Simulation summary

## tetragonal Hf3ScPd2Au6 in I4mm
DFT-PBEsol results
electronic density of states near the Fermi level (within about 0.4 eV): 0.355 states/eV per atom
Hill shear modulus: 54.54 GPa
Hill-averaged Young's modulus: 147.9 GPa
largest normal-mode wavenumber at the simulation cell's Brillouin-zone center: 240.3 cm⁻¹
Sc2PdAu3–Hf2PdAu3 mixing energy (P4mm endmembers as reference): -0.911 meV atom⁻¹
Poisson's ratio from the Hill-averaged bulk and shear moduli: 0.356

## cubic K2CaMgF6 in Fm-3m
DFT-r2SCAN results
remark: without LO-TO splitting
highest Γ-point phonon frequency: 509 cm⁻¹

## tetragonal Mg2CdZnO4 in I-42m, (001) biaxial strain, ε = +1.6%
r²SCAN+D3(BJ) results
remark: without LO-TO splitting
highest Γ-point phonon frequency: 534 cm⁻¹

## Bi2O2Te in I4/mmm, +1.6% biaxial strain in the (001) plane
DFT-r2SCAN results
lattice strain Δd/d_0 of the (001) planes: -1.327 %

## Y2IrAgC in P4/mmm
DFT-PBEsol results
lowest optical-branch frequency at the BZ center (negative for an imaginary mode): 32.66 cm⁻¹

## orthorhombic GaAlTe2 in Pnma
DFT (LDA) results
directionally averaged hole effective mass (harmonic mean): 1.005 m_0

## Pd3Ag in Pm-3m, -2.25% biaxial strain in the (001) plane
optB88-vdW results
lowest optical-branch frequency at the BZ center (negative for an imaginary mode): 129.4 cm⁻¹

## cubic RbKCl2 in Fm-3m
SOGGA results
B_0: 21 GPa
measured: K0.5Rb0.5Cl (alloy, rock salt, Fm-3m): bulk modulus = 16.9 GPa (300 K, adiabatic, from single-crystal constants, resonance)

## Mg2Sn3S5 in R-3m
DFT-PBEsol results
C33: 107.2 GPa
C44: 47.61 GPa
Poisson's ratio from the Hill-averaged bulk and shear moduli: 0.286
polycrystalline P-wave velocity: 4.948 km s⁻¹
isotropic aggregate V_S: 2.707 km s⁻¹
Θ_D (elastic): 324.2 K

## cubic RhNiP in F-43m
DFT (LDA) results
electronic density of states near the Fermi level (within about 0.2 eV): 0.536 states/eV per atom
average Fermi velocity: 4.507 10⁵ m/s

## tetragonal YZr2N3 in I4/mmm
DFT-HSE06 results
remark: without LO-TO splitting
highest Γ-point phonon frequency: 518 cm⁻¹

## BaSnO3 in R-3c, on the lattice of PbSnO3
DSH results
computed E_g (direct): 4.498 eV
measured: unstrained BaSnO3 (cubic perovskite, Pm-3m): smallest direct gap = 3.1 eV (single crystal, optical transmission)

## orthorhombic Hf2ZrGa3Al6 in Fmmm, (001) biaxial strain, ε = +0.8%
DFT-PBEsol results
volume per atom: 17.2 Å³/atom

## 21R-SiC, +2.4% uniaxial deformation along [1-100]
PET-OMAD-S+D3(BJ) (machine-learned potential) results
strain energy: 8.033 meV atom⁻¹
axial stress under uniaxial loading (tensile positive): 10.47 GPa

## MnCuZn6 in P4/mmm
r²SCAN+rVV10 results
volume per atom: 13.3 Å³/atom

## β1-Cu3Al, (111) biaxial strain, ε = +2%
DFT (LDA) results
remark: without LO-TO splitting
highest Γ-point phonon frequency: 332 cm⁻¹